Computed values

Q: What does PBE+U give for Gd₃Ir₆GeSi₂ (P6₃/mmc)?
A: The largest spin moment on one atom is 6.900 μB.

Q: What does PBE+U give for LiScCoF₆ (lithium scandium cobalt fluoride) (P4₂nm)?
A: The largest spin moment on one atom is 2.800 μB.

Q: What does rev-vdW-DF2 give for CdCoCl4 (C2/m)?
A: The largest spin moment on one atom is 2.495 μB.

Task: estimate the rSCAN result for CoP₂O₆ (P4₂/mnm).
Answer: largest spin moment on one atom 2.634 μB

Task: estimate the PW91 result for LiReSbBi (I4/mmm) (remark: doubtful).
Answer: largest spin moment on one atom 0.376 μB

Q: What does DFT (PBE) give for YCoSi (Pnma)?
A: The largest spin moment on one atom is 0.000 μB.

Task: estimate the AM05 result for BiVN2Br2 (Amm2).
Answer: largest spin moment on one atom 1.181 μB

Q: What does mBJ give for CaZnMnO₄ (calcium zinc manganese oxide) (I4mm)?
A: The largest spin moment on one atom is 2.560 μB.

Experimentally, CsNiCl3 (P63/mmc) has an ordered moment of 1.05 μB (for Ni, extrapolated to 0 K).
Q: What does TPSS give for CsNiCl₃ (cesium nickel chloride) (P6₃/mmc)?
A: The largest spin moment on one atom is 1.513 μB.

Task: estimate the DFT (PBEsol) result for KNaNiF₄ (potassium sodium nickel fluoride) (I4mm) (under uniaxial strain of -2% in the [110] direction).
Answer: largest spin moment on one atom 1.706 μB, energy relative to the unstrained cell 1.185 meV/atom and uniaxial stress, positive in tension -1.194 GPa

Task: estimate the DFT (PBEsol) result for MnFeCr₄S₈ (manganese iron chromium sulfide) (F4̄3m) (remark: not the ground state).
Answer: largest spin moment on one atom 3.931 μB

Q: What does DFT (PBEsol) give for MnNiF4 (Cmmm) (-2% biaxial strain in the (001) plane)?
A: The largest spin moment on one atom is 4.410 μB, the energy relative to the unstrained cell is 4.953 meV/atom and the mean in-plane stress, positive in tension is -2.955 GPa.

Task: estimate the DFT (r2SCAN) result for RbBaVO₃ (rubidium barium vanadium oxide) (Cmce).
Answer: largest spin moment on one atom 1.700 μB

Task: estimate the DFT (PBE) result for AuMnAs (gold manganese arsenide) (P4/nmm) (remark: not the ground state).
Answer: largest spin moment on one atom 3.533 μB

Q: What does DFT (r2SCAN) give for Cs₂LaV₂O₇ (cesium lanthanum vanadium oxide) (P1̄)?
A: The largest spin moment on one atom is 0.930 μB.

Task: estimate the DFT (r2SCAN) result for Li₅Cr₄MnO₁₀ (lithium chromium manganese oxide) (R3̄m).
Answer: largest spin moment on one atom 3.820 μB

Task: estimate the DFT (PBEsol) result for LaBi₂FeO₆ (lanthanum bismuth iron oxide) (R3) (P = 10 GPa).
Answer: largest spin moment on one atom 3.895 μB

Task: estimate the PBE+U result for Ba₆TiV₅O₁₈ (barium titanium vanadium oxide) (P1).
Answer: largest spin moment on one atom 1.810 μB

Q: What does DFT (r2SCAN) give for Rb₂Ni₃ZrF₁₂ (rubidium nickel zirconium fluoride) (R3̄m)?
A: The largest spin moment on one atom is 1.760 μB.

Q: What does r²SCAN+rVV10 give for Hf₂NbTiO₈ (hafnium niobium titanium oxide) (P4̄m2)?
A: The largest spin moment on one atom is 0.425 μB.

Task: estimate the PBE+U result for Gd2Hf2O7 (Fd-3m).
Answer: largest spin moment on one atom 6.840 μB

Task: estimate the DFT (r2SCAN) result for ordered Na₀.₂₅Li₀.₇₅VO₃ (C2).
Answer: largest spin moment on one atom 0.000 μB

Task: estimate the HSEsol result for InMnF₃ (indium manganese fluoride) (R3m).
Answer: largest spin moment on one atom 4.640 μB

Q: What does hybrid DFT (HSE06) give for VNbO₄ (vanadium niobium oxide) (Pmma) (under uniaxial strain of +3% in the [010] direction)?
A: The largest spin moment on one atom is 1.159 μB.

Task: estimate the DFT (PBE) result for Sr₃Mn₆Si₂ (strontium manganese silicide) (I4̄2m).
Answer: largest spin moment on one atom 3.350 μB

Q: What does PBE+U give for Ag₄CoO₃ (silver cobalt oxide) (Cc)?
A: The largest spin moment on one atom is 2.600 μB.

Q: What does DFT (LDA) give for H₂NiSO₅ (C2/c) (under uniaxial strain of +2% in the [001] direction)?
A: The largest spin moment on one atom is 1.599 μB.

Q: What does PBE+U give for Ba3CrMn2O9 (R3m)?
A: The largest spin moment on one atom is 3.080 μB.

Q: What does DFT (PBE) give for Ni₄Ge₈Si (I4₁/a)?
A: The largest spin moment on one atom is 0.000 μB.

Task: estimate the LDA (VWN) result for VFeSb (vanadium iron antimonide) (F4̄3m) (same cell size and shape as NbFeSb).
Answer: largest spin moment on one atom 0.000 μB

Task: estimate the PBE+U result for Li₂MnSnO₄ (lithium manganese tin oxide) (Imma).
Answer: largest spin moment on one atom 4.590 μB

Task: estimate the PBE+U result for an atomically thin sheet of VSSe.
Answer: largest spin moment on one atom 1.310 μB